Computed values

* MnCo2InN (#123), ε_[001] = -1.6%, uniaxial: r²SCAN (remark: doubtful) average volume per atom 11.7 A^3/atom
* VSn4Te10 (P-3m1), -1% uniaxial strain along [11-20]: HSE06+D3(BJ) average volume per atom 28.2 A^3/atom
* CdSnO3 (#167), (0001) in-plane biaxial strain of +2%, no out-of-plane cell relaxation: GGA-PBEsol strong-absorption edge at α = 10 × 10⁴ cm⁻¹ 2.487 eV, reflectivity at 589 nm 18.25 %, refractive index at 589 nm 2.426, k at 589 nm 0.363, refractive index at 193 nm 2.002, k at 193 nm 0.851
* Zr2PtRu3Si4 (#115): GGA-PBEsol (remark: without LO-TO splitting) highest optical phonon frequency at Γ 498 cm-1
* NaSr2Fe2N3 (#15): GGA-PBEsol (remark: doubtful: the gap is so narrow that the bands may be inverted) hole conductivity effective mass (directional harmonic mean) 0.861 m_0
* Cs2Cd2AsBi (P4mm): revTPSS mean density of states in a window of roughly ±0.2 eV centred on EF 0.072 states/eV per atom
* W2MoS2Se2Te2 (#156), +3% isotropic strain within the (0001) plane: rev-vdW-DF2 strain energy 24.04 meV/atom, mean in-plane normal stress in the tension-positive convention 5.631 GPa
* Cu3NbSe4 (#121): r²SCAN ΔHf -0.46 eV per atom
* FeCo2Ga (#225), -0.8% isotropic strain within the (001) plane: r²SCAN theoretical energy band gap 0.00 eV; vs observed: unstrained FeCo2Ga (Fm-3m): band gap = 0 eV (metallic, no gap)
* In5BiSe4 (#71): GGA-PBEsol average volume per atom 25.7 A^3/atom
* Na2CaGe (Fm-3m): HSEsol theoretical energy band gap 0.33 eV
* V3Co2 (#15): GGA-PBEsol average volume per atom 11.7 A^3/atom
* Hf2TiCrN4 (#25), +1.6% isotropic strain within the (100) plane: SevenNet-l3i5 (machine-learned potential) average volume per atom 10.8 A^3/atom
* Co4ZnIn3 (#123): GGA-PBEsol (remark: without LO-TO splitting) highest optical phonon frequency at Γ 233 cm-1
* CaPt2GaPb (#129), -1.6% isotropic strain within the (001) plane: optB88-vdW mean density of states in a window of roughly ±0.2 eV centred on EF 0.474 states/eV per atom
* CsTl2NbSe4 (#121), fixed CsTl2NbS4 cell: r²SCANh theoretical energy band gap 2.78 eV
* AlCu5 (#10): EAM (force field) (remark: doubtful: it relaxed to a cell whose proportions differ from the given one's by over 8%; without LO-TO splitting) highest optical phonon frequency at Γ 316 cm-1
* ScCoBC (Pmm2): HSE (remark: doubtful: it includes the strain energy of another functional's geometry) ΔHf -0.19 eV per atom
* Co2PtNi3 (#156), -2.4% isotropic strain within the (0001) plane: TASK net spin moment 1.05 μ_B/atom
* Fe7Pt (#47): MACE-MPA-0 (machine-learned potential) ΔHf -0.03 eV per atom
* GeS2 (#122), ε_[001] = +1.5%, uniaxial: PET-OMat-S (machine-learned potential) strain energy 0.347 meV/atom, axial stress under uniaxial loading (tensile positive) 0.235 GPa
* NaBiTi2O6 (#146), -2.4% isotropic strain within the (0001) plane: DFT-LDA hole conductivity effective mass (directional harmonic mean) 2.246 m_0
* PbGe2Se3 (#11): GGA-PBEsol a 6.910 Å, unit-cell parameter b 3.992 Å, lattice parameter c 10.66 Å, D_calc 6.819 g/cm³, nearest-neighbor distance averaged over all atoms 2.764 Å, lattice parameter β (conventional cell) 102.6 degrees
* ZrPtAu7 (#44): GGA-PBEsol mean density of states in a window of roughly ±0.2 eV centred on EF 0.554 states/eV per atom, VRH shear modulus G 22.31 GPa, VRH Young's modulus 64.18 GPa, νH 0.439, longitudinal sound velocity vl (polycrystalline) 3.376 km s⁻¹, polycrystalline shear wave velocity 1.117 km s⁻¹
* C10H4F2O2S (#62): rVV10 ΔHf -0.34 eV per atom
* Y4Ag2InGa (R-3m): GGA-PBEsol ΔHf -0.48 eV per atom
* Bi2S2Se (#166): r²SCAN+D3(BJ) ΔHf -0.44 eV per atom
* Fe4CoAl5 (#123): EAM (force field) (remark: without LO-TO splitting) highest optical phonon frequency at Γ 291 cm-1
* RbScSSe (#160): GGA-PBEsol ΔHf -1.68 eV per atom
* CI3F3Si (C2/m), at 3 GPa: DD-RSH-CAM theoretical smallest direct gap 4.837 eV
* PdIn2F5 (#123), +2% isotropic strain within the (001) plane: GGA-PBEsol average volume per atom 18.9 A^3/atom
* GaAlNBi (Pmn21): optB88-vdW mean density of states in a window of roughly ±0.2 eV centred on EF 0.310 states/eV per atom